First-principles data

| Crystal | Symmetry | System | measured | Theory | Remark | Result |
|---|---|---|---|---|---|---|
| monoclinic Mo4 S3 Te5 | Cm | - | - | r2SCAN+rVV10 | - | enthalpy of formation -0.52 eV per atom |
| trigonal K4 O6 Sb1 V1 | P3 | - | - | MACE-MPA-0 (machine-learned potential) | - | lowest ω$_{opt}$(Γ) (< 0 if imaginary) -138.8 1/cm |
| trigonal S3 Te1 V1 W1 | P3m1 | - | - | PBE+D3(BJ) | - | DOS near E$_{F}$ (about ±0.2 eV) 0.429 states/eV per atom; spin polarisation of the electronic states near the Fermi level -45.69 %; largest on-site spin moment 0.621 μ_B |
| β-Si3N4 | P63/m | +1% biaxial strain in the (0001) plane | unstrained Si3N4 (P63/m): volume 10.40 Å³/atom (295 K, diffraction) | GFN1-xTB (tight binding) | - | cell volume per atom 11.5 Å^3/atom |
| rhombohedral Ag1 In1 Se2 | R$\bar{3}$m | under uniaxial strain of +2.4% in the [1$\bar{1}$00] direction | Ag1 In1 Se2 (α-NaFeO2 type, R-3m): a = 3.947, c = 19.884 Å (300 K, high-pressure phase, metastable at 1 bar); unstrained Ag1 In1 Se2 (chalcopyrite, I-42d): density 5.8 g/cm³ | PBEsol | - | lattice constant c 19.18 angstrom; D$_{calc}$ 7.237 g/cm3; mean nearest-neighbor separation 2.780 angstrom; minimum distance from In to its nearest neighbors 2.789 angstrom; longest In bond length in the first coordination shell 2.822 angstrom; mean ε$_{trans}$ -0.828 % |
| Ga1 S2 Tl1 | - | 2D sheet, -1% in-plane biaxial strain | - | PET-MAD-S 1.6 (machine-learned potential) | - | E(ε) − E(0) 1.565 meV per atom; mean normal membrane stress (tension positive) -0.824 N/m |
| cubic O4 Si1 Zn2 | Fd$\bar{3}$m | - | O4 Si1 Zn2 (rhombohedral, R-3): density 4.2 g/cm³ | PBEsol | - | D$_{calc}$ 5.446 g/cm3; mean nearest-neighbor separation 1.792 angstrom; unit-cell edge length a 8.161 angstrom; minimum pair distance r$_{min}$ around Zn sites 2.098 angstrom |
| Ga1 S1 | - | 2D sheet | - | PBE | - | mean nearest-neighbor separation 2.358 angstrom; thickness between the outermost atoms 4.645 angstrom; unit-cell edge length a 3.624 angstrom; mean S-site bond distance (CN = 3) 2.358 angstrom |
| monoclinic Al1 Ga1 In2 Sb4 | Cm | - | - | PBE+D3 | - | B$_{0}$ 46 GPa |
| orthorhombic Hf1 Si4 Zr3 | Pmm2 | - | - | LDA | doubtful: it includes the strain energy of another functional's geometry | enthalpy of formation -0.60 eV per atom |
| I2 Sn1 | - | 2D sheet | - | LDA | - | valence band maximum below the vacuum level 5.98 eV |
| cubic Ag1 Ni2 Sn1 | F$\bar{4}$3m | - | - | WC | without LO-TO splitting | highest phonon wavenumber at q = 0 (without LO–TO splitting) 204 1/cm |
| rhombohedral Cr3 Li2 O8 Te1 | R$\bar{3}$m | +2.25% (10$\bar{1}$0) biaxial strain | - | mBJ | - | largest on-site spin moment 2.695 μ_B |
| trigonal Na1 Pd1 Pt1 Sb1 | P3m1 | - | - | revTPSS | - | DOS near E$_{F}$ (about ±0.2 eV) 0.534 states/eV per atom; average Fermi velocity 5.118 10⁵ m/s |
| zinc-blende ZnS | - | +1% (001) biaxial strain | unstrained ZnS (F-43m): highest zone-centre phonon 277 cm⁻¹ (Raman scattering at room temperature) | CHGNet 0.3.0 (machine-learned potential) | without LO-TO splitting | highest phonon wavenumber at q = 0 (without LO–TO splitting) 231 1/cm |
| orthorhombic B1 Co1 Fe1 | Amm2 | under uniaxial strain of -3% in the [100] direction | - | PBE | - | cell volume per atom 8.7 Å^3/atom |